First-principles data

beta-gallium oxide was studied in LDA, where its ΔHf equals -2.19 eV atom⁻¹. Experimentally, Ga2O3 (C2/m) has a formation enthalpy of -1089 kJ/mol, or -2.257 eV/atom (298.15 K).
Within revTPSS, thulium phosphate (#141) (remark: without LO-TO splitting) is found to have a highest phonon wavenumber at q = 0 (without LO–TO splitting) of 1046 1/cm. When TmPO4 (I41/amd) is measured, the highest zone-centre phonon is 1061 cm⁻¹ (295 K, micro-Raman).
Within HSE06, chromium(III) oxychloride (#59) is found to have an atomic volume of 17.9 A^3/atom.
2H-aluminum nitride was studied in BLYP, where its ΔHf equals -1.54 eV atom⁻¹. Experiment gives it a formation enthalpy of -318.4 kJ/mol (wurtzite, 300 K).
vacancy-ordered double perovskite rubidium hexabromotellurate (#225) (lattice parameters and atomic positions from r2SCAN+rVV10) was studied in HSE06, where its theoretical smallest direct gap equals 2.76 eV.
Within RPBE, In5RhCe (#123) (remark: in its own antiferromagnetic order) is found to have a magnetic moment per atom of 0.00 μ_B/atom.
Within PBE+D3, orthorhombic silicon diselenide is found to have a ΔHf of -0.39 eV atom⁻¹. In experiments on SiSe2 (Ibam), the formation enthalpy is -180 kJ/mol (298 K, thermochemical tables).
Within r²SCAN0, neighborite (sodium magnesium fluoride) is found to have a ΔHf of -3.59 eV atom⁻¹. Experiment gives NaMgF3 (Pnma) a formation enthalpy of -1716 kJ/mol (298 K).